First-principles data

We ran r2SCAN+D3(BJ)-ATM on In substituting for Nb in D022 NbAl3 [I4/mmm] (20% In) and found that its N(E) within ~0.4 eV of EF is 0.389 states/eV per atom.
When the PdNiGeSi(100) surface [Pmn21, #31] (10.0 Å slab) is calculated with r2SCAN, the avg. NN distance rNN is 2.336 Å, the extent of the slab's atomic coordinates along the surface normal is 8.500 Å and the minimum nearest-neighbour distance is 2.193 Å.
When a substitutional Ag impurity at the Cu site (site 2 of 2) in BaCu3O4 [Cmmm, #65] (1-in-12 replacement) is calculated with PBEsol (remark: doubtful: the moment doesn't fit the electron count, so bands are partly filled on this k-mesh), the N(E) within ~0.4 eV of EF is 0.340 states/eV per atom, the spin polarization P close to the Fermi level is 0.82 %, the net spin magnetic moment per cell is 1.084 μB and the largest local magnetic moment (spin contribution) is 0.269 μB.
When a (100)-oriented slab of CaPd4In2 (roughly 12 angstroms thick, using the ordered phase's crystallographic axes, outermost calcium atoms replaced by strontium) is calculated with HSEsol, the work function Φ is 3.35 eV.
We ran LDA on the (10-10) surface of Nb4V2Mo3 [P-3m1] (7.8 Å film) and found that its N(E) within ~0.2 eV of EF is 1.122 states/eV per atom.
We ran HSE06 on the Y3AsS2(10-10) surface [P-3m1, #164] (3.4 Å slab) (remark: doubtful: the k-points may have missed a band edge, or a crossing of bands) and found that its conduction band minimum below the vacuum level is 3.94 eV.
When a substitutional Mo impurity at the Ru site in Ru2CoNi2Al5 [P4/mmm, #123] (1-in-8 replacement) is calculated with r2SCAN (remark: doubtful), the largest local magnetic moment (spin contribution) is 1.409 μB.
When TaWMo [I4mm] is calculated with PET-OMAD-S (machine-learned potential), the atomic volume is 16.1 Å³ per atom.
We ran r2SCAN on a substitutional W impurity at the Nb site (14-fold site) in Nb8V [I4/mmm, #139] (6.25% W doping) and found that its length of lattice vector a is 9.792 Å, its lattice parameter c is 3.264 Å, its mean dopant-site bond length (CN = 14) is 2.986 Å and its change in cell volume per atom is -0.747 %.
We ran MACE-MPA-0+D3(BJ) (machine-learned potential) on zinc-blende BP [F-43m] and found that its atomic volume is 11.3 Å³ per atom. Measurements on it find a volume of 11.77 Å³/atom (diffraction).
We ran PBEsol on a substitutional Fe impurity at the Ga site (4-fold site) in Ga2Al4N3P3 [Cm, #8] (1-in-4 replacement) (remark: doubtful) and found that its substitution energy is 1.54 eV.
When a substitutional Na impurity at the Ca site in LiCa3SbO6 [R-3c, #167] (1-in-12 replacement) is calculated with r2SCAN+D3(BJ)-ATM, the substitution energy is 5.14 eV.